Calculated properties

When trigonal Rb2PdC2 (#164) ((0001) biaxial strain, ε = +1.5%) is calculated with AM05, the average volume per atom is 27 Å³ per atom. Experimentally, unstrained Rb2PdC2 (P-3m1) has a volume of 26.30 Å³/atom (diffraction).
We ran MACE-MPA-0 (machine-learned potential) on elpasolite Cs2LiYCl6 (#225) ((110) biaxial strain, ε = +0.5%) and found that its average volume per atom is 30 Å³ per atom. When unstrained Cs2LiYCl6 (Fm-3m) is measured, the volume is 28.82 Å³/atom (diffraction).
When hexagonal Ni4InBi (#187) (pressure: 8 GPa) is calculated with PET-OMat-S (machine-learned potential), the average volume per atom is 14 Å³ per atom.
We ran GFN1-xTB (tight binding) on trigonal CSi11 (#156) and found that its average volume per atom is 20 Å³ per atom.
When rhombohedral Hf2Nb2TiC5 (#160) is calculated with DFT-PBEsol, the average volume per atom is 11 Å³ per atom.
We ran CHGNet 0.3.0 (machine-learned potential) on MgCdNF (P-6m2) (at 5 GPa) and found that its average volume per atom is 14 Å³ per atom.
We ran MACE-MPA-0 (machine-learned potential) on monoclinic Rh2AgCu3 (#6) and found that its average volume per atom is 14 Å³ per atom.
We ran DFT-PBEsol on rock-salt SnTe (#225) and found that its average volume per atom is 31 Å³ per atom. In experiments on it, the volume is 31.55 Å³/atom (diffraction).